| Compound | Symmetry | Case | Method | Cell volume per atom [Å³ per atom] | experiment |
|---|---|---|---|---|---|
| HfSb | P213 | - | HSE06 hybrid DFT | 22 | - |
| SeSn2Te5Zr | P3m1 | - | r²SCAN+D3(BJ) | 31 | - |
| MnO4Se | Cmcm | - | CHGNet 0.3.0 (machine-learned potential) | 14 | MnO4Se (Pnma): volume = 13.39 Å³/atom (diffraction) |
| AlIr2Mn | P4/mmm | - | DFT-LDA | 13 | - |
| SnV2 | I4/mmm | biaxial ε_∥ = +3%, (001) plane | DFT (PBEsol) | 16 | - |
| HgS | Pm-3m | - | rSCAN | 20 | HgS (F-43m): volume = 25.05 Å³/atom (diffraction) |
| AgPd2Sn | Pmmm | - | PET-MAD-S 1.6 (machine-learned potential) | 17 | - |
| SnGe4S3Te2 | R3m | - | r2SCAN meta-GGA | 25 | - |
| Cd3SeTe4Zn2 | Cm | pressure: 3 GPa | HSE06 hybrid DFT | 30 | - |
| AgAlCd2Se4 | Cm | - | PET-OMAD-S (machine-learned potential) | 26 | - |
| Co4FeS8V | R3m | - | DFT (PBEsol) | 14 | - |
| Ag2Ba3Sb4 | C2/m | - | r2SCAN meta-GGA | 34 | - |
| C6H4BClF3PO2 | C2/c | - | r²SCAN+D3(BJ) | 13 | - |
| Se | C2/c | biaxial ε_∥ = +0.5%, (001) plane | r²SCAN+D3(BJ) | 30 | unstrained Se (P21/c): volume = 29.81 Å³/atom (299 K, diffraction) |
| Br5Cs2Ir | P4/mmm | - | DFT-LDA | 33 | - |
| As3BIn4Sb2 | R3m | biaxial ε_∥ = +1.5%, (11-20) plane | PET-OMat-S (machine-learned potential) | 29 | - |
| HgTe | P63/mmc | pressure: 0.5 GPa | DFT (PBEsol) | 33 | HgTe (F-43m) at ambient pressure: volume = 33.70 Å³/atom (diffraction) |
| CdMgSe2 | P3m1 | - | DFT-LDA | 26 | - |
| Hf4MoNb4 | I4/mmm | uniaxial [100] strain of -2.4% | PET-OMAD-S (machine-learned potential) | 19 | - |
| CdGeTe | P3m1 | - | rVV10 | 28 | - |
| Li3CeSb2 | P-3m1 | - | DFT (PBEsol) | 22 | - |
| AgZnTe2 | I-42d | +1.5% uniaxial strain along [110] | DFT (PBEsol) | 29 | - |
| CdHgMg4S6 | P1 | - | HSE06 hybrid DFT | 24 | - |
| Ca3Au2AgTl3 | P-62m | - | PET-OMAD-S (machine-learned potential) | 24 | - |